compound & space group & case & experimental value & theory & remark & result \\
\hline
Ag2AuSrY2 & I4mm & - & - & MACE-MPA-0 (machine-learned potential) & - & cell volume per atom 25.8 Å3/atom \\
RuTi3 & Cmcm & - & - & SCAN & - & cell volume per atom 15.4 Å3/atom \\
GePb5Sn2 & Pm & ε_biax = +3% in the (001) plane & - & DFT-r2SCAN & - & cell volume per atom 39.3 Å3/atom \\
PtNO2F6 & Cmmm & at 1.5 GPa & - & SCAN+rVV10 & - & largest local spin magnetic moment μ_spin 0.522 Bohr magnetons \\
BIn3P4 & Amm2 & at the lattice parameters of Ga3BP4 & - & DFT-HSE06 & - & computed minimum vertical band gap 0.811 eV \\
HgLaMg2Zn & Cmcm & - & - & DFT-HSE06 & - & formation enthalpy -0.35 eV per atom \\
beta-O2Pb & P4_2/mnm & - & volume 13.87 Å³/atom (diffraction) & DFT-PBEsol & - & cell volume per atom 14.2 Å3/atom \\
Si4Ge3Sn & Cm & -2% biaxial strain in the (001) plane & - & HSEsol & doubtful & computed minimum vertical band gap 0.736 eV \\
In2Al2N3As & Cmm2 & - & - & DFT-r2SCAN & without LO-TO splitting & ω_max(Γ) 619 cm-1 \\
LaMo2N6Y & Amm2 & ε_biax = -0.75% in the (010) plane & - & DFT-r2SCAN & - & length of lattice vector a 6.115 Å; unit-cell edge length b 3.505 Å; cell length c 13.30 Å; volumetric mass density 5.868 g cm⁻³; mean nearest-neighbor separation 1.960 Å; smallest first-neighbour distance of yttrium 2.418 Å \\
rhombohedral Bi & - & ε_biax = +0.8% in the (11-20) plane & unstrained Bi (R-3m): volume 35.39 Å³/atom (diffraction) & HSE12 & - & cell volume per atom 36.5 Å3/atom \\
NPSe & P3_2 & - & - & DFT-PBEsol & - & lowest optical-branch frequency at the BZ center (negative for an imaginary mode) 61.13 cm-1; average high-frequency dielectric constant 7.559; n∞ (orientational average) 2.749; birefringence (ne − no) -0.004 \\
alpha-Ga2O3 & R-3c & - & Ga2O3 (C2/m): formation enthalpy -1090 kJ/mol, or -2.25 eV/atom & DFT-PBEsol & - & formation enthalpy -1.93 eV per atom \\
AgCu3 & P-6m2 & - & - & DFT-HSE06 & - & elastic stiffness c13 68.99 GPa; elastic stiffness c33 184.2 GPa; elastic stiffness c44 28.06 GPa; Poisson's ratio (Voigt–Reuss–Hill average) 0.352; polycrystalline longitudinal sound velocity 4.185 km s⁻¹; aggregate shear-wave velocity VS 1.998 km s⁻¹ \\
Au3In4 & R-3m & - & - & rSCAN & - & DOS near EF (about ±0.2 eV) 0.348 states/eV per atom \\
Mo3S5Te3Ti & P3m1 & - & - & r2SCAN+D3(BJ) & without LO-TO splitting & ω_max(Γ) 441 cm-1 \\